DFT results

ZrTa3Pt2Ge4 in P-1 | r2SCAN+D3(BJ)-ATM (remark: doubtful: it includes the strain energy of another functional's geometry) | formation energy: -0.5 eV/atom
Ni3Al in I4/mmm | SCAN (remark: doubtful: it includes the strain energy of another functional's geometry) | formation energy: -0.4 eV/atom; vs experiment: Ni3Al (α', Pm-3m): formation enthalpy -150.8 kJ/mol, or -0.3907 eV/atom
wurtzite cadmium(II) selenide | HSE06+D3(BJ) | formation energy: -0.7 eV/atom; vs experiment: formation enthalpy -146.2 kJ/mol, or -0.7576 eV/atom (α, 298.15 K, vapour pressure)
TiRh2Al5 in Cm | PBEsol | formation energy: -0.5 eV/atom
Ta4Nb5 in P-3m1 | HSE06 | formation energy: 0.0 eV/atom
Bi2CaLi2Na2 in R-3m | PET-MAD-S 1.6 (machine-learned potential) | formation energy: -0.7 eV/atom
ScS2 in C2/m | HSE06 | formation energy: -1.7 eV/atom
AlB2N2P in Imm2 | MS-PBEl | formation energy: -0.5 eV/atom
PdHCl6 in C2/m | rMS-RPBEl (remark: doubtful: it includes the strain energy of another functional's geometry) | formation energy: 0.0 eV/atom
SnHgSeTe in R3m | rVV10 | formation energy: -0.2 eV/atom
NiCo5Ir in Cmcm | PBEsol | formation energy: 0.0 eV/atom
caesium cyanide in Pmmn | LDA | formation energy: -0.2 eV/atom; vs experiment: CsCN (Pm-3m): formation enthalpy -121 kJ/mol, or -0.418 eV/atom (298.15 K)
PtSn2TaTe8 in P3m1 | r2SCAN+rVV10 (remark: doubtful: it includes the strain energy of another functional's geometry) | formation energy: -0.2 eV/atom
copper zinc tin sulphide in Aem2 | PBEsol | formation energy: -0.4 eV/atom; vs experiment: Cu2ZnSnS4 (I-4): formation enthalpy -467.6 kJ/mol
Sc2SSe2 in C2/m | PET-MAD-S 1.6 (machine-learned potential) | formation energy: -2.1 eV/atom
Al2Zr5Ge3 in R-3m | HSE06 | formation energy: -0.5 eV/atom
W6Nb7O30 in P3 | r2SCAN+rVV10 | formation energy: -2.4 eV/atom
Pb7S6Te in R-3m | r2SCAN | formation energy: -0.6 eV/atom
AgCu in P2_1/m | r2SCAN | formation energy: 0.1 eV/atom
La2CdO4 in Cmce | SevenNet-0 (machine-learned potential) | formation energy: -2.6 eV/atom
Au2ZnGeSe4 in Pmn21 | PET-OMAD-S (machine-learned potential) | formation energy: -0.2 eV/atom
NiPt6Fe in P4/mmm | MACE-MPA-0 (machine-learned potential) | formation energy: -0.1 eV/atom
Au4BSi in C2/m | PBEsol | formation energy: 0.3 eV/atom
In2SnGeGa2Te6 in Amm2 | PET-OMat-S (machine-learned potential) | formation energy: -0.2 eV/atom